| crystal | space group | system | experimental value | method | remark | result |
|---|---|---|---|---|---|---|
| 1T-HfSe2 | P-3m1 | - | band gap = 1.13 eV (n-type) | HSE06+D3(BJ) | - | calculated max. energy gap near E$_F$ 1.167 eV; calculated HOMO-LUMO energy gap ΔE$_{HL}$ 1.167 eV |
| VBr$_2$ | P$\bar{3}$m1, No. 164 | - | - | r2SCAN+rVV10 | not the ground state | calculated max. energy gap near E$_F$ 2.107 eV; calculated HOMO-LUMO energy gap ΔE$_{HL}$ 2.107 eV |
| Sn$_3$Ge$_3$Se$_4$Te$_2$ | Cm, No. 8 | - | - | DFT-HSE06 | - | calculated max. energy gap near E$_F$ 0.525 eV; calculated HOMO-LUMO energy gap ΔE$_{HL}$ 0.525 eV |
| RbTl3I4 | Cmmm | neutral O interstitial, 32-atom cell | - | r2SCAN-L | - | calculated max. energy gap near E$_F$ 2.166 eV; calculated HOMO-LUMO energy gap ΔE$_{HL}$ 2.166 eV |
| alpha-quartz SiO2 | P3221 | Cd substituting for Si, 1 in 18 | undoped SiO2 (quartz, P3121): band gap = 9.0 eV (approximate) | vdW-DF-cx | - | calculated max. energy gap near E$_F$ 4.917 eV; calculated HOMO-LUMO energy gap ΔE$_{HL}$ 0.164 eV |
| Sr3V2O8 | R-3m | Al substituting for V, 25% Al | undoped Sr3V2O8 (rhombohedral, R-3m): optical gap = 3.85 eV (fundamental absorption boundary, optical absorption) | DD-r2SCANH | doubtful: the cell's symmetry or starting geometry may have kept it from a lower structure | calculated max. energy gap near E$_F$ 3.423 eV; calculated HOMO-LUMO energy gap ΔE$_{HL}$ 1.803 eV; largest local magnetic moment (spin contribution) 0.527 Bohr magnetons |
| Cd3ZnSe2Te2 | Pm | Al substituting for Cd (site 2 of 3), 1 in 12 | - | DFT-PBEsol | - | calculated max. energy gap near E$_F$ 0.364 eV; calculated HOMO-LUMO energy gap ΔE$_{HL}$ 0.000 eV |
| Ag2ZnSnTe4 | I-42m | - | - | B3PW91 | - | calculated max. energy gap near E$_F$ 0.709 eV; calculated HOMO-LUMO energy gap ΔE$_{HL}$ 0.709 eV |
| In$_3$Ga$_4$AlSb$_8$ | Pm, No. 6 | - | - | DFT-HSE06 | - | calculated max. energy gap near E$_F$ 0.441 eV; calculated HOMO-LUMO energy gap ΔE$_{HL}$ 0.441 eV |
| pyrite-type GeN$_2$ | - | tin-on-germanium substitution (Sn$_\text{Ge}$), 1 in 8 | - | DD-RSH-CAM | - | calculated max. energy gap near E$_F$ 3.811 eV; calculated HOMO-LUMO energy gap ΔE$_{HL}$ 3.811 eV |
| Ge$_7$Si$_9$ | Cm, No. 8 | aluminum-on-silicon substitution (Al$_\text{Si}$) (site 9 of 9), 1 in 27 | - | DFT-PBEsol | - | calculated max. energy gap near E$_F$ 0.385 eV; calculated HOMO-LUMO energy gap ΔE$_{HL}$ 0.000 eV |
| SrB$_2$F$_8$ | C2/m, No. 12 | silicon-on-boron substitution (Si$_\text{B}$), 1 in 8 | - | DD-r2SCANH | doubtful | calculated max. energy gap near E$_F$ 6.696 eV |
| Ga$_6$AlP$_3$As$_4$ | Imm2, No. 44 | neutral vacancy on the gallium sublattice (V$_\text{Ga}$) (site 6 of 6), 28-atom cell | - | TASK | - | calculated max. energy gap near E$_F$ 1.737 eV; calculated HOMO-LUMO energy gap ΔE$_{HL}$ 0.000 eV |
| alpha-Zn3P2 | P42/nmc | Ag substituting for Zn (site 3 of 3), 1 in 24 | undoped Zn3P2 (tetragonal, P42/nmc): band gap = 1.5 eV (direct) | optB88-vdW | - | calculated max. energy gap near E$_F$ 0.223 eV; calculated HOMO-LUMO energy gap ΔE$_{HL}$ 0.000 eV |
| NaAg2AlF6 | R-3 | neutral Li interstitial, 30-atom cell | - | DFT-PBEsol | doubtful | calculated max. energy gap near E$_F$ 1.835 eV |
| GaAl$_4$N$_5$ | Cm, No. 8 | - | - | GW (G0W0@r2SCAN) | - | calculated max. energy gap near E$_F$ 4.572 eV; calculated HOMO-LUMO energy gap ΔE$_{HL}$ 4.572 eV |
| Sb$_3$AsS$_6$ | - | sheet | - | DFT-PBEsol | - | calculated max. energy gap near E$_F$ 0.927 eV; calculated HOMO-LUMO energy gap ΔE$_{HL}$ 0.927 eV |
| CdHgZnSe3 | P3m1 | neutral Se-on-Hg antisite (site 1 of 2), 36-atom cell | - | DFT-HSE06 | - | calculated max. energy gap near E$_F$ 1.281 eV; calculated HOMO-LUMO energy gap ΔE$_{HL}$ 1.281 eV |
| InGa$_2$As$_3$ | Pmm2, No. 25 | silicon-on-gallium substitution (Si$_\text{Ga}$) (site 2 of 3), 1 in 8 | - | DFT-HSE06 | - | calculated max. energy gap near E$_F$ 0.474 eV; calculated HOMO-LUMO energy gap ΔE$_{HL}$ 0.000 eV |
| Hg$_2$SnSiP$_4$ | I$\bar{4}$, No. 82 | arsenic-on-phosphorus substitution (As$_\text{P}$), 1 in 16 | - | r2SCANh | - | calculated max. energy gap near E$_F$ 1.219 eV; calculated HOMO-LUMO energy gap ΔE$_{HL}$ 1.219 eV |
| InGa4AlN6 | R3 | neutral Al-on-Ga antisite (site 2 of 2), 24-atom cell | - | DFT-HSE06 | - | calculated max. energy gap near E$_F$ 3.100 eV; calculated HOMO-LUMO energy gap ΔE$_{HL}$ 3.100 eV |
| MgCd$_2$ZnTe$_4$ | Pm, No. 6 | silver-on-zinc substitution (Ag$_\text{Zn}$), 1 in 4 | - | DFT-PBEsol | - | calculated max. energy gap near E$_F$ 0.981 eV; calculated HOMO-LUMO energy gap ΔE$_{HL}$ 0.000 eV |
| Se$_2$S | P2$_1$, No. 4 | neutral sulfur on the selenium site (S$_\text{Se}$) (site 1 of 2), 48-atom cell | - | HSE06+D3(BJ) | - | calculated max. energy gap near E$_F$ 2.248 eV; calculated HOMO-LUMO energy gap ΔE$_{HL}$ 2.248 eV |
| In$_3$GaAl$_4$N$_8$ | P3m1, No. 156 | - | - | B3LYP | - | calculated max. energy gap near E$_F$ 1.829 eV; calculated HOMO-LUMO energy gap ΔE$_{HL}$ 1.829 eV |
| Cs$_2$CaCd$_2$O$_4$ | C2/m, No. 12 | - | - | DFT-HSE06 | - | calculated max. energy gap near E$_F$ 2.747 eV; calculated HOMO-LUMO energy gap ΔE$_{HL}$ 2.747 eV |
| Zn$_7$S$_2$Te$_5$ | R3m, No. 160 | neutral vacancy on the zinc sublattice (V$_\text{Zn}$) (site 3 of 7), 42-atom cell | - | DFT-r2SCAN | doubtful | calculated max. energy gap near E$_F$ 0.618 eV |
| InAl$_6$P$_4$As$_3$ | R3m, No. 160 | neutral arsenic on the aluminum site (As$_\text{Al}$) (site 3 of 6), 42-atom cell | - | DFT-HSE06 | - | calculated max. energy gap near E$_F$ 0.801 eV; calculated HOMO-LUMO energy gap ΔE$_{HL}$ 0.801 eV |
| Mg3HfTi2N6 | C2/m | Si substituting for N (site 2 of 2), 1 in 18 | - | DFT-HSE06 | doubtful | calculated max. energy gap near E$_F$ 0.360 eV |
| NaMnO$_4$ | P2$_1$/c, No. 14 | - | - | rSCAN | - | calculated max. energy gap near E$_F$ 2.144 eV; calculated HOMO-LUMO energy gap ΔE$_{HL}$ 2.144 eV |
| Cd5SSe4 | I-4 | neutral Cd vacancy (next to 1 S and 3 Se), 30-atom cell | - | DFT-HSE06 | - | calculated max. energy gap near E$_F$ 1.335 eV; calculated HOMO-LUMO energy gap ΔE$_{HL}$ 0.000 eV; largest local magnetic moment (spin contribution) 0.410 Bohr magnetons |
| Mo2S3Se | P-6m2 | Br substituting for S (site 3 of 3), 1 in 18 | Mo2S3Se (alloy, P63/mmc): optical gap = 1.79 eV (1 layer, photoluminescence) | r2SCAN+D3(BJ) | - | calculated max. energy gap near E$_F$ 0.504 eV; calculated HOMO-LUMO energy gap ΔE$_{HL}$ 0.000 eV |
| Ge$_3$Ga$_2$Si$_{31}$ | Fmm2, No. 42 | far pair | - | DFT-HSE06 | - | calculated max. energy gap near E$_F$ 0.507 eV; calculated HOMO-LUMO energy gap ΔE$_{HL}$ 0.000 eV |